[DFT-r2SCAN] trigonal La3MoSi6O18 (P3): theoretical band-gap energy = 2.5 eV
[DFT-HSE06] rhombohedral AgTaWO6 (R3): theoretical band-gap energy = 3.2 eV
[DFT-HSE06] tetragonal CuInSiS4 (I-4): theoretical band-gap energy = 2.7 eV
[DFT-HSE06] triclinic Pb4TiO10 (P-1): theoretical band-gap energy = 1.5 eV
[r2SCANh] triclinic MgZn15Nb8N24 (P1): theoretical band-gap energy = 3.1 eV
[DFT-HSE06] tetragonal ZnGeTeO6 (P4_2nm): theoretical band-gap energy = 2.7 eV
[DFT-r2SCAN] Bi7CoAl8(BO3)16 (C2): theoretical band-gap energy = 1.3 eV
[DD-r2SCANH with spin-orbit coupling] HgCd4S5 (R3m): theoretical band-gap energy = 1.8 eV
[DFT-HSE06] triclinic Li24NiNb7O28 (P1): theoretical band-gap energy = 1.5 eV
[DFT-HSE06] orthorhombic SrGa2Te4 (Cccm): theoretical band-gap energy = 1.1 eV; vs lab value: SrGa2Te4 (I4/mcm): band gap = 0.93 eV (powder, 295 K, diffuse reflectance)
[r2SCAN+rVV10] orthorhombic BaSi2O2N2 (Pbcn): theoretical band-gap energy = 3.5 eV; vs lab value: BaSi2O2N2 (phase not stated): band gap = 6.6 eV
[DFT-r2SCAN] InRu2O6 (P321): theoretical band-gap energy = 0.0 eV
[DFT-r2SCAN] Fe7Al12 (P-1): theoretical band-gap energy = 0.0 eV
[DD-r2SCANH with spin-orbit coupling] tetragonal Cu2CdO4 (I4_1/a): theoretical band-gap energy = 1.4 eV
[DFT-HSE06] orthorhombic perovskite SrSnO3 (Pnma): theoretical band-gap energy = 3.6 eV; vs lab value: band gap = 4.0 eV (approximate value)
[DFT-HSE06] monoclinic BiCdS2Br (C2/m): theoretical band-gap energy = 2.6 eV